PBEsol run on Fe2Sm2O3Se2 (I4/mmm, no. 139) finished: cell parameter a = 3.906 angstrom, c lattice constant = 18.10 angstrom, density ρ = 7.437 g cm⁻³, mean nearest-neighbour distance = 2.233 angstrom, shortest interatomic contact = 1.953 angstrom [experimental value: a = 3.998 Å]
PBEsol run on intermetallic Ca4PtAu, thin (001)-oriented layer, about 11 Å thick (on the ordered crystal's own axes) finished: cell parameter a = 8.125 angstrom, unit-cell parameter b = 8.125 angstrom, mean nearest-neighbour distance = 2.868 angstrom, thickness d from the bottommost to the topmost atom = 9.273 angstrom